Simulation summary

At the DFT (PBEsol) level, cubic ITl (Pm-3m, cubic) (remark: doubtful) shows a hole effective mass (harmonic mean over directions) of 0.509 m_e.
At the DFT (r2SCAN) level, wurtzite AlAs shows a theoretical minimum direct energy gap of 2.294 eV. When AlAs (F-43m) is measured, the smallest direct gap is 3.1 eV.
At the MACE-MPA-0 (machine-learned potential) level, Cd3HgS2Se2 (P3m1, trigonal) shows a formation energy from the elements of -0.51 eV/atom.
At the DFT (PBEsol) level, ordered Al0.5Ga0.5P (P-4m2, tetragonal) shows a hole effective mass (harmonic mean over directions) of 0.285 m_e.
According to DFT (PBE), cubic perovskite CdF3K has a minimum optical phonon frequency ω_min at the Γ point (imaginary modes negative) of -34.00 cm^-1, an average electronic part of the relative permittivity of 2.288, a n_avg (long-wavelength limit, mean over directions) of 1.513 and an optical anisotropy Δn (ne − no) of 0.000. In the lab, CdF3K (Pnma) shows a refractive index of 1.46 (at 589 nm).
According to DFT (r2SCAN), monoclinic HfO2 (P2_1/c, monoclinic) has a theoretical minimum direct energy gap of 4.610 eV. In the lab, it shows a smallest direct gap of 5.61 eV (monoclinic, powder, 300 K, diffuse reflectance).
At the AM05 level, B3Al2Sb5 (I-4m2) shows a theoretical minimum direct energy gap of 0.255 eV.
At the DFT (PBE) level, BiInO3 (Pnma) (+3% biaxial strain in the (001) plane) shows an a of 6.279 Å, a unit cell dimension b of 8.465 Å, a c-axis lattice parameter of 5.526 Å, a crystal density of 8.408 g/cm^3, an average nearest-neighbor distance of 2.212 Å and a shortest Bi–X distance (X in the first shell) of 2.201 Å. As measured, BiInO3 (Pnma) has a = 5.955, b = 8.386, c = 5.602 Å (diffraction, on the paper's own axes).